Simulation summary

crystal  symmetry  system  method  remark  result  expt.
pyrophyllite dehydroxylate (Al$_{2}$Si$_{4}$O$_{11}$)  -  -  vdW-DF2  -  theoretical E$_{g}$^dir 4.751 eV  -
SnZrO$_{3}$  Amm2  -0.5% biaxial strain in the (010) plane  HSE06 hybrid DFT  -  theoretical E$_{g}$^dir 3.424 eV; hole effective mass (harmonic mean over directions) 0.537 m₀; total energy per atom referenced to zero strain 0.562 meV/atom; mean biaxial stress (tension positive) -0.971 GPa  -
InGaAl2P2SbAs  Cm  -  PBE0  -  theoretical E$_{g}$^dir 1.261 eV  -
Cs3SO4Cl  P-43m  -  HSE06 hybrid DFT  -  theoretical E$_{g}$^dir 5.329 eV  -
Pb$_{2}$Li$_{2}$STeF$_{2}$  P4mm  -  HSE06 hybrid DFT  -  theoretical E$_{g}$^dir 2.034 eV; median optical transition energy 5.430 eV  -
CS$_{2}$  Pbcn  at 1.5 GPa  HSE06+D3  -  theoretical E$_{g}$^dir 3.659 eV; hole effective mass (harmonic mean over directions) 0.864 m₀  -
Hf$_{2}$Pt$_{2}$GaBi  P$\bar{4}$m2  -  GW (G0W0 from HSE06)  -  theoretical E$_{g}$^dir 0.808 eV  -
HfTiZrS3Se3  R3  -  SCAN0  -  theoretical E$_{g}$^dir 2.437 eV  -
HfZr2Pt4Bi4  I-42m  -  HSE06 hybrid DFT  doubtful: two programs disagree under PBEsol  theoretical E$_{g}$^dir 1.143 eV  -
In2SnTe  I-42d  -  revM06  -  theoretical E$_{g}$^dir 1.506 eV  -
Ba$_{3}$Sc$_{2}$Cu$_{2}$O$_{5}$S$_{2}$  I4/mmm  +1% biaxial strain in the (110) plane, other dimensions held  DFT (PBEsol)  -  theoretical E$_{g}$^dir 1.632 eV  unstrained Ba3Sc2Cu2O5S2 (I4/mmm): band gap 3.24 eV (powder, diffuse reflectance)
InAl$_{4}$PSb$_{4}$  I$\bar{4}$  -  HSE06 hybrid DFT  -  theoretical E$_{g}$^dir 2.058 eV  -